{"formula": "Mg2Cs3Br7", "sg": "No. 139", "xc": "r²SCAN+rVV10", "electron effective mass in the ab plane [m0]": 0.34, "c-axis electron effective mass [m0]": 0.93}
{"formula": "YTlSiS4", "sg": "No. 19", "xc": "r²SCAN+rVV10", "6s-projected electron count per Tl site in the occupied bands": 1.9, "Tl 6s-band center vs. VBM (occupied states) [eV]": -3.62, "6p-projected electron count per Tl site in the occupied bands": 0.8, "4d-projected electron count per Y site in the occupied bands": 1.7, "3p-projected electron count per Si site in the occupied bands": 2.2, "3p-projected electron count per S site in the occupied bands": 4.7}
{"formula": "Ba3PbCl4F4", "sg": "P4mm", "xc": "r²SCAN shifted to the HSE06 gap", "n∞": 1.79, "electronic dielectric constant": 3.19, "refractive index at 589 nm": 1.82, "birefringence Δn at long wavelengths": 0.021, "refractive-index anisotropy at 589 nm": 0.023, "Abbe's number": 39}
{"formula": "MoCsHP2O9", "sg": "No. 14", "xc": "r2SCAN meta-GGA", "energy above the convex hull [meV per atom]": 0.0, "cohesive energy of the solid [eV per atom]": 5.13, "density [g/cc]": 3.32}
{"formula": "TcAg2NaBr8", "sg": "No. 10", "xc": "r²SCAN+rVV10", "Vzz at the Na nucleus [×10²¹ V/m²]": 0.34, "(Vxx − Vyy)/Vzz at the Na site": 0.46, "size of the Na NMR quadrupolar coupling CQ [MHz]": 0.846, "position of the highest-frequency peak in the sodium NQR spectrum [MHz]": 0.437, "Vzz at the Ag nucleus [×10²¹ V/m²]": -2.25, "(Vxx − Vyy)/Vzz at the Ag site": 0.14}
{"formula": "Zn4Ag", "sg": "No. 71", "xc": "r2SCAN meta-GGA", "colour parameter L*": 93, "CIELAB a*": 0.00, "b*": 2, "C*": 2}
{"formula": "Ba2SrPd4Bi3", "sg": "P-4m2", "xc": "r²SCAN+rVV10", "mean net atomic charge of Ba from Bader analysis [e]": 1.26, "mean net atomic charge of Sr from Bader analysis [e]": 1.28, "mean net atomic charge of Pd from Bader analysis [e]": -0.74, "mean net atomic charge of Bi from Bader analysis [e]": -0.29}
{"formula": "Ga2Ta2Y", "sg": "No. 139", "xc": "r2SCAN meta-GGA", "free-carrier plasma frequency [eV]": 5.14, "square root of the mean-square Fermi velocity [×10⁵ m/s]": 5.51, "ρλ [×10⁻¹⁶ Ω m²]": 10.7, "lowest plasma frequency ωp [eV]": 4.66, "ωp,max [eV]": 5.36, "resistivity–mean free path product along the best axis [×10⁻¹⁶ Ω m²]": 10.1}
{"formula": "GaIn4Mg4", "sg": "No. 139", "xc": "r2SCAN meta-GGA", "remark": "elastically unstable", "elastic stiffness C11 [GPa]": 52.3, "elastic stiffness C12 [GPa]": 56.2, "elastic stiffness C13 [GPa]": 32.0, "elastic stiffness C33 [GPa]": 87.8, "elastic stiffness C44 [GPa]": 13.8, "elastic stiffness C66 [GPa]": 9.3}
{"formula": "Pt6RuTa2", "sg": "No. 12", "xc": "r2SCAN meta-GGA", "width of the photon-energy range with hyperbolic dispersion [eV]": 0.00, "avg. Im ε_inter for λ from 800 to 2500 nm": 51}
{"formula": "Cr2MnK2Te6", "sg": "No. 12", "xc": "r²SCAN+rVV10", "formation energy per atom [eV per atom]": -0.69}
{"formula": "Bi2Ge3Te6", "sg": "No. 166", "xc": "HSE06 hybrid DFT", "calculated minimum direct energy gap [eV]": 0.94, "calculated energy gap including spin-orbit interaction [eV]": 0.16, "calculated Eg^dir (with SOC) [eV]": 0.16, "experiment": "band gap = 0.24 eV (0 K, intrinsic conductivity against temperature), band gap = 0.24 eV (0 K)"}
{"formula": "PdZrSc", "sg": "No. 63", "xc": "r2SCAN meta-GGA", "interband ε2 at 0.5 eV": 76, "interband ε2 at 0.75 eV": 70, "interband ε2 at 1 eV": 50, "interband ε2 at 1.25 eV": 36, "interband ε2 at 1.5 eV": 27, "interband ε2 at 2 eV": 21}
{"formula": "NpNa2RbCl6", "sg": "No. 146", "xc": "r²SCAN+rVV10", "energy separation to the next valence band of the same spin [eV]": 0.11, "energy distance to the opposite-spin VBM [eV]": 2.70}
{"formula": "C15 Co2Yb", "xc": "r2SCAN meta-GGA", "interband ε2 at 0.5 eV": 56, "interband ε2 at 0.75 eV": 57, "interband ε2 at 1 eV": 63, "interband ε2 at 1.25 eV": 46, "interband ε2 at 1.5 eV": 34, "interband ε2 at 2 eV": 25}
{"formula": "Pa2BeB10", "sg": "Pbam", "xc": "r2SCAN meta-GGA", "formation energy per atom [eV per atom]": -0.52}
{"formula": "KHgSbS3", "sg": "C2/c", "xc": "r²SCAN+rVV10", "nearest-neighbour bond length d(Sb–S) [Å]": 2.39, "nearest-neighbour bond length d(Hg–S) [Å]": 2.47, "nearest-neighbour bond length d(K–S) [Å]": 3.10}
{"formula": "LaNiIn4", "sg": "Pmma", "xc": "r2SCAN meta-GGA", "mean net atomic charge of La from Bader analysis [e]": 1.33, "mean net atomic charge of Ni from Bader analysis [e]": -0.58, "mean net atomic charge of In from Bader analysis [e]": -0.19}
{"formula": "C12H8CuIN4", "sg": "No. 2", "xc": "r²SCAN+rVV10", "volume [Å^3/atom]": 11.8}
{"formula": "SbF3", "sg": "No. 129", "xc": "r²SCAN+rVV10", "volume [Å^3/atom]": 22.4, "experiment": "SbF3 (Ama2): volume = 16.76 Å³/atom (diffraction)"}
{"formula": "In5Sr3", "sg": "No. 63", "xc": "r2SCAN meta-GGA", "elastic stiffness C11 [GPa]": 68.4, "elastic stiffness C12 [GPa]": 22.7, "elastic stiffness C13 [GPa]": 24.6, "elastic stiffness C22 [GPa]": 70.1, "elastic stiffness C23 [GPa]": 18.7, "elastic stiffness C33 [GPa]": 64.8}
{"formula": "Zn6LaSr5", "sg": "No. 65", "xc": "r2SCAN meta-GGA", "worst-axis ρ0λ [×10⁻¹⁶ Ω m²]": 28.5}
{"formula": "rock-salt BaO", "sg": "Fm-3m", "xc": "r2SCAN meta-GGA", "elastic stiffness C11 [GPa]": 132, "elastic stiffness C12 [GPa]": 48.0, "elastic stiffness C44 [GPa]": 34.5, "experiment": "C11 = 126 GPa, C12 = 50 GPa, C44 = 34 GPa (single crystal, single-crystal ultrasonics)"}
{"formula": "Np2ZrS6", "sg": "C2/m", "case": "237Np Mössbauer spectrum", "xc": "r²SCAN+rVV10", "Np isomer shift relative to NpAl2 [mm/s]": -1}